DFT results

Within DFT-PBEsol, HfTi3Zr4N2 (space group Fmmm, No. 69) is found to have a calculated band gap of 0.00 eV.
Within r2SCAN0, B5N3PAs (space group Imm2, No. 44) ([001]–[100] shear strain: +1.5%) is found to have a calculated band gap of 2.12 eV.
NaCd2AlSe4 (space group I-4, No. 82) (pressurized to 2 GPa) was studied in DSH, where its calculated band gap equals 3.10 eV.
InGa3N4 (space group Pmm2, No. 25) was studied in HSEsol, where its calculated band gap equals 1.98 eV. As measured, InGa3N4 (alloy, P63mc) has a band gap of 2.55 eV (film, 105 nm, 295 K, optical transmission).
TaV3Si2C2 (space group P3m1) was studied in r2SCAN+SOC, where its calculated band gap equals 0.00 eV.
HfAgSn2 (space group P4/mmm, No. 123) was studied in WC, where its calculated band gap equals 0.00 eV.
Within TASK, BrCl (space group Cmcm) (-1% biaxial strain in the (100) plane) is found to have a calculated band gap of 2.54 eV.
Within DFT-HSE06, FrBiBr6 (space group R-3) is found to have a calculated band gap of 1.21 eV.
MgCu2SiSe4 (space group Pmn21, No. 31) (uniaxial strain ε = +2.4% along [010]) was studied in DFT-r2SCAN, where its calculated band gap equals 1.29 eV.
CuGa5O8 (space group F-43m) was studied in DFT-HSE06 (remark: doubtful), where its calculated band gap equals 0.31 eV.
Ti2InN (space group R-3m) was studied in HSE03, where its calculated band gap equals 0.00 eV. Experiment gives Ti2InN (Cr2AlC type, P63/mmc) a band gap of 0 eV (a metal, no gap).
Within HSE12s, Ge4Sn2SiC (space group Pm, No. 6) is found to have a calculated band gap of 0.00 eV.
Within DD-PBE0, In2STe2 (space group I41md, No. 109) is found to have a calculated band gap of 2.12 eV.
YScCu2O2Se2 (space group P4mm, No. 99) was studied in DFT-PBEsol, where its calculated band gap equals 1.17 eV.
Within HISS, GaAl5P5As (space group Cm) (+2% biaxial strain in the (001) plane, other dimensions held) is found to have a calculated band gap of 2.50 eV.
Within HISS, TaW3Mo4 (space group Pmmm, No. 47) (under biaxial strain of +1.5% in the (100) plane, other dimensions fixed) is found to have a calculated band gap of 0.00 eV.
Within MN15-L, InAlN2 (space group R3m, No. 160) is found to have a calculated band gap of 1.08 eV. In experiments on Al0.5In0.5N (alloy, wurtzite, P63mc), the optical gap is 2.56 eV (film, sputtered on sapphire, degenerate n-type 10^20-10^21 cm-3, Burstein-Moss shifted).
Ti2S (space group P63/mmc, No. 194) was studied in optB88-vdW, where its calculated band gap equals 0.00 eV. As measured, Ti2S (Pnnm) has a band gap of 0 eV (metallic, no gap).
Within DFT (LDA), CeY3Ag2 (space group P4/mmm) is found to have a calculated band gap of 0.00 eV.
InGa2P3 (space group I-4m2, No. 119) (pressurized to 4 GPa) was studied in DFT-HSE06, where its calculated band gap equals 2.18 eV.
Sr3Zn4 (space group Immm) was studied in DFT-HSE06, where its calculated band gap equals 0.00 eV.
Within DFT-HSE06, Li2ScBS4 (space group I-4, No. 82) (at the lattice parameters of Li2AlBS4) is found to have a calculated band gap of 3.45 eV.
Within HISS, Be4Te3Se (space group Amm2, No. 38) (biaxially strained by +2% in the (010) plane) is found to have a calculated band gap of 2.71 eV.
CaLaZn (space group I4mm, No. 107) was studied in DFT-HSE06, where its calculated band gap equals 0.00 eV.